Calculated properties

monoclinic LiMnSi₂O₆ (C2/c)
functional: r²SCAN+U+rVV10
atomic volume: 10.2 Å3/atom

tetragonal ordered Mg₀.₈Cd₀.₂S (I4/m)
functional: HSEsol
computed bandgap: 2.96 eV

orthorhombic CsCoF₄ (Pmma)
functional: r²SCAN+U
atomic volume: 16.2 Å3/atom
experiment: CsCoF4 (I-4c2): volume 16.69 Å³/atom (diffraction)

orthorhombic AlO(OH) (aluminum oxide hydroxide) (Pmn2₁)
functional: HSE06+D3
computed minimum direct band gap: 8.17 eV
crystallographic density Dx: 3.62 g/cm3
energy relative to competing phases: 23 meV/atom
experiment: density 3.533 g/cm³ (δ)

AlCrF5 (C2/m)
functional: r²SCAN+U
largest local moment: 3.06 μ_B
net magnetization: 0.51 T

Sm4Fe3GeO12 (P1)
functional: DFT-HSE06
remark: 4f moments left out
magnetization M: 0.00 Bohr magnetons per atom

hexagonal MnAuGa (P-62m)
functional: DFT-r2SCAN
compression modulus: 109 GPa

hexagonal CaMgPt₂As₂ (P6₃/mmc)
functional: DFT-PBE
magnetization M: 0.00 Bohr magnetons per atom

orthorhombic BeAlMoO₄ (Pnma)
functional: r²SCAN+U
E_f: -2.80 eV/atom

tetragonal Mn₆VO₈ (P-42m)
functional: r²SCAN+U
largest local moment: 4.02 μ_B
net magnetization: 0.06 T
E(lowest non-FM order) − E(FM): -127.1 meV per magnetic atom

P3O4F5 (P1)
functional: r²SCAN+D4
computed bandgap: 5.88 eV

rhombohedral Hf₃TaC₄ (R-3m)
functional: DFT-r2SCAN
atomic volume: 12.1 Å3/atom

tetragonal sodium cobalt diphosphate
functional: DFT-r2SCAN
largest local moment: 2.46 μ_B
net magnetization: 0.00 T
E(lowest non-FM order) − E(FM): -9 meV per magnetic atom

tetragonal Cs₂FeF₇ (I4/mmm)
functional: DFT-HSE06
atomic volume: 19.6 Å3/atom

Rb2Sr(O2)2 (Fddd)
functional: DFT-r2SCAN
E_f: -1.55 eV/atom

trigonal CoTaTe₂ (P3m1)
functional: r²SCAN+rVV10
crystallographic density Dx: 8.69 g/cm3
cohesive energy (E_coh): 4.97 eV/atom

hexagonal barium cobaltate
functional: DFT-r2SCAN
energy relative to competing phases: -67 meV/atom
DOS at the Fermi level: 0.50 per eV per atom

orthorhombic SbSeI (antimony selenide iodide) (Pnma)
functional: rev-vdW-DF2
E_f: -0.32 eV/atom
experiment: formation enthalpy -22.3 kcal/mol (vapour pressure measurement)

rhombohedral TcTe₂Cl₁₂ (R-3m)
functional: r²SCAN+rVV10
atomic volume: 40.5 Å3/atom

tetragonal BaCu₂Cd(CN)₄ (P4/mmm)
functional: DFT-r2SCAN
crystallographic density Dx: 3.34 g/cm3
cohesive energy (E_coh): 5.09 eV/atom
DOS at the Fermi level: 0.041 per eV per atom

rhombohedral ScSn₂NbO₆ (R3)
functional: DFT-HSE06
computed minimum direct band gap: 2.89 eV

CrO3 (Pnma)
functional: r²SCAN+rVV10
atomic volume: 12.1 Å3/atom
experiment: CrO3 (Ama2): volume 14.71 Å³/atom (diffraction)

NaTa3N5 (Cmcm)
functional: DFT-PBE
crystallographic density Dx: 9.81 g/cm3
energy relative to competing phases: 40 meV/atom
cohesive energy (E_coh): 6.72 eV/atom
DOS at the Fermi level: 0.28 per eV per atom

tetragonal ScAu₄ (I4/m)
functional: DFT-PBE
atomic volume: 18.1 Å3/atom